V3As2 (P4/m), -1.5% biaxial strain parallel to (110); CHGNet 0.3.0 (machine-learned potential); volume: 15 Å³/atom; vs observed: unstrained V3As2 (P4/m): volume = 14.78 Å³/atom (diffraction)
fct PtCo; OFR2; volume: 13 Å³/atom; vs observed: volume = 13.34 Å³/atom (diffraction)
Al3GaSc3N7 (R3m); DFT (PBEsol); volume: 10 Å³/atom
Ce2HfO6 (P-3m1); optB86b-vdW; calculated smallest direct gap: 1.718 eV
InSiTe3 (P-31m), +1% biaxial strain parallel to (0001); DFT-LDA; calculated band gap: 0.3 eV
PbZrCa2O6 (P21/c); r2SCAN+rVV10 (remark: doubtful: it includes the strain energy of another functional's geometry); formation energy: -2.9 eV/atom
zircon VScO4, -3% biaxial strain parallel to (110); r2SCAN meta-GGA; volume: 12 Å³/atom; vs observed: unstrained VScO4 (I41/amd): volume = 11.72 Å³/atom (diffraction)
AuPd2Pt (P4/mmm); HSE06 hybrid DFT; density of states within about 0.2 eV of the Fermi level: 0.967 states/eV per atom; mean Fermi velocity: 3.792 10⁵ m/s; elastic constant C11: 261.4 GPa; elastic constant C12: 129.9 GPa; elastic constant C13: 173.2 GPa; elastic constant C33: 226.6 GPa
Ti2InAl (P4/mmm); HSE06 hybrid DFT; volume: 17 Å³/atom
IrCaNaH6 (P4/nmm); MS-B86bl; calculated smallest direct gap: 3.680 eV
SnSi5 (Fmm2); DFT (PBEsol); volume: 23 Å³/atom
SiSe2 (Ibam), +1.5% [100] uniaxial strain; SevenNet-l3i5+D3(BJ) (machine-learned potential); volume: 27 Å³/atom; vs observed: unstrained SiSe2 (Ibam): volume = 28.25 Å³/atom (diffraction)
ZnAg2I4 (Aem2); DFT (PBEsol); formation energy: -0.5 eV/atom
Pb3HgTe4 (P4/mmm); vdW-DF3-opt2; density of states within about 0.2 eV of the Fermi level: 0.440 states/eV per atom
Pu2O2S (P-3m1); TASK; largest spin moment on one atom: 5.070 μB
MoSrS4 (I41/amd), +4.5% biaxial strain in (001), no Poisson relaxation; r2SCAN meta-GGA; mean electron effective mass: 0.69 m_e
TiCdP2O8 (C2/m); HSE06 hybrid DFT; calculated band gap: 3.9 eV
CdNa2Br4 (Cmmm), -0.75% [001] uniaxial strain; DFT (PBEsol) (remark: doubtful); hole mass (harmonic mean over directions): 1.707 m_e
U2Co3Si (P63/mmc); MACE-MPA-0 (machine-learned potential); volume: 14 Å³/atom
Bi2SrSe6 (P-31m); MN12-SX; calculated band gap: 0.0 eV
CuCaSrO2F2 (Cmcm); SevenNet-0 (machine-learned potential) (remark: without LO-TO splitting); highest zone-center phonon frequency: 481 cm-1
AlPtAgTi (I-4m2), constrained to the TiCoPtAl lattice; r2SCAN+rVV10; calculated band gap: 0.0 eV
Al2PAs (R-3m); PET-OMat-S+D3(BJ) (machine-learned potential); shear modulus (Hill average): 38.26 GPa; Young's modulus (Hill average): 97.33 GPa; elastic constant C11: 129.2 GPa; elastic constant C12: 47.80 GPa; elastic constant C13: 34.22 GPa; elastic constant C33: 150.0 GPa
SnKCsF6 (P312), constrained to the CsTlSnF6 lattice; PBEsol0; calculated band gap: 8.4 eV
D022 NbAl3 (I4/mmm); HSE06 hybrid DFT; formation energy: -0.5 eV/atom
V2HfN2 (Immm), constrained to the HfTi2N2 lattice; DFT (PBEsol); bulk modulus: 166 GPa
LaNi2In (P63/mmc); SevenNet-l3i5 (machine-learned potential); lowest optical phonon at the zone centre (negative if imaginary): 47.87 cm⁻¹
Fe2MnSi3 (Cmmm); HSE06 hybrid DFT; density of states within about 0.2 eV of the Fermi level: 0.311 states/eV per atom; spin polarisation near the Fermi level: 3.42 %; largest spin moment on one atom: 3.091 μB
Ag2PdF5 (C2/m); HSE06 hybrid DFT (remark: doubtful: the k-mesh, or the interpolation on it, may be too coarse); density of states within about 0.2 eV of the Fermi level: 0.029 states/eV per atom
Pt2ZrVS8 (P3m1), P = 0.5 GPa; r2SCAN+D3(BJ); change in volume: -1.394 %
α-Bi2SeO5, [001]–[100] shear strain: +3.6%; HSE06+D3(BJ); calculated smallest direct gap: 4.131 eV; hole mass (harmonic mean over directions): 1.976 m_e
GaLiC4N4 (P-43m); DFT (PBEsol); calculated smallest direct gap: 6.364 eV